First-principles data

CHGNet 0.3.0 (machine-learned potential) run on spinel LiV2O4, (001)-plane biaxial strain: -1.5% finished: volume = 10.7 Å³ per atom [experiment: unstrained LiV2O4 (Fd-3m): volume 10.00 Å³/atom (295 K, diffraction)]
rev-vdW-DF2 run on tetragonal Sc2IrCoO6 [P4mm] finished: volume = 11.6 Å³ per atom
r²SCAN run on monoclinic Zr3MoC4 [C2/m], +1.5% uniaxial deformation along [001] finished: volume = 12.4 Å³ per atom
LDA run on monoclinic HfWSi4 [C2/m] finished: volume = 14.3 Å³ per atom